DFT results

With GGA-PBE, we obtain for beta-YDS (space group C2/m) a calculated min. direct gap of 4.859 eV.
Calculations on CdSiBi2(110) (space group I-42d) (9.2 Å thin film) with HSEsol yield a calculated min. direct gap of 0.703 eV.
Calculations on In3NPSb(11-20) (space group P3m1) (8.1 Å thin film) with GGA-PBEsol yield a calculated min. direct gap of 0.310 eV.
With GGA-PBEsol, we obtain for the (101) surface of InTe (space group I4/mcm) (5.4 Å film) a calculated min. direct gap of 0.505 eV. In the lab, bulk InTe (tetragonal TlSe-type, I4/mcm) shows a band gap of 0.4 eV (77 K, scanning tunnelling spectroscopy).
With HSE06@PBE, we obtain for a two-dimensional (2D) nanosheet of BiSbTe3 (space group C2/m) (2L) a calculated min. direct gap of 0.742 eV.
Calculations on B2Te5(100) (space group I4/m) (7.6 Å thin film) with HSE yield a calculated min. direct gap of 1.541 eV.
Calculations on InBSb2(11-20) (space group P3m1) (8.1 Å thin film) with DFT-LDA (remark: doubtful: the gap is so narrow that the bands may be crossed or inverted) yield a calculated min. direct gap of 0.428 eV.
With HSE06+D3(BJ), we obtain for ordered Sb2S1.5Se1.5 (space group Pm) a calculated min. direct gap of 1.530 eV. Experimentally, Sb2S1.5Se1.5 (alloy, Pnma) has a band gap of 1.33 eV (nanostructure, optical absorption).
Calculations on the (110) surface of MgV2O6 (space group C2/m) (6.5 Å film) with LAK yield a calculated min. direct gap of 3.004 eV.
Calculations on GaAl2P3(11-20) (space group P3m1) (9.6 Å thin film) with HSE06@PBE yield a calculated min. direct gap of 1.891 eV.
Calculations on cuprite dicopper oxide(111) (7.3 Å thin film) with GGA-PBE yield a calculated min. direct gap of 0.594 eV. In experiments on bulk Cu2O (Pn-3m), the band gap is 2.1 eV (direct).
Calculations on ordered Sc0.5Al0.5N(10-10) (space group R-3m) (4.3 Å thin film) with DFT-LDA (remark: doubtful: the gap is so narrow that the bands may be crossed or inverted) yield a calculated min. direct gap of 0.125 eV.
With PBEsol+D3(BJ), we obtain for a two-dimensional (2D) nanosheet of ordered Cd0.5Mg0.5Cl2 (space group C2/m) (3L) a calculated min. direct gap of 4.069 eV.
Calculations on the (11-20) surface of GaAlB2N4 (space group P3m1) (7.2 Å film) with HSE06@PBE yield a calculated min. direct gap of 3.294 eV.
With HSE, we obtain for β-platinous iodide a calculated min. direct gap of 1.890 eV.
Calculations on CsCNS(100) (space group Pnma) (11.9 Å thin film) with r²SCAN yield a calculated min. direct gap of 4.903 eV.
With GGA-PBE, we obtain for the (110) surface of TiS2 (space group I-42d) (9.6 Å film) (remark: doubtful: the cells may differ in a second way, such as a distortion that only some of them made, so their differences needn't come from the stated change) a calculated min. direct gap of 1.254 eV.
Calculations on BeCd4Se2Te3(010) (space group Cm) (8.6 Å thin film) with r²SCAN yield a calculated min. direct gap of 2.016 eV.
With PBE0@PBE, we obtain for zinc monoxide(10-10) (11.4 Å thin film) a calculated min. direct gap of 3.228 eV. Experimentally, bulk ZnO (hexagonal, P63mc) has a band gap of 3.35 eV.
With GLLB-SC, we obtain for GeSi2 (space group C2/m) a calculated min. direct gap of 1.464 eV.
With r2SCAN+rVV10, we obtain for a two-dimensional (2D) nanosheet of PbSiCTe (space group R3m) (1 ML) a calculated min. direct gap of 0.969 eV.
Calculations on 4H-carborundum(10-10) (H-capped slab of thickness 8.0 Å) with GGA-PBE yield a calculated min. direct gap of 2.827 eV. Measurements on bulk SiC (3C, F-43m) find a smallest direct gap of 6.0 eV (298 K).
Calculations on tetragonal rutile tin(IV) oxide with HSE yield a calculated min. direct gap of 2.403 eV. In the lab, SnO2 (P42/mnm) shows a band gap of 3.7 eV (n-type).
Calculations on GeSi4C(11-20) (space group P3m1) (3.6 Å thin film) with DFT-LDA yield a calculated min. direct gap of 0.771 eV.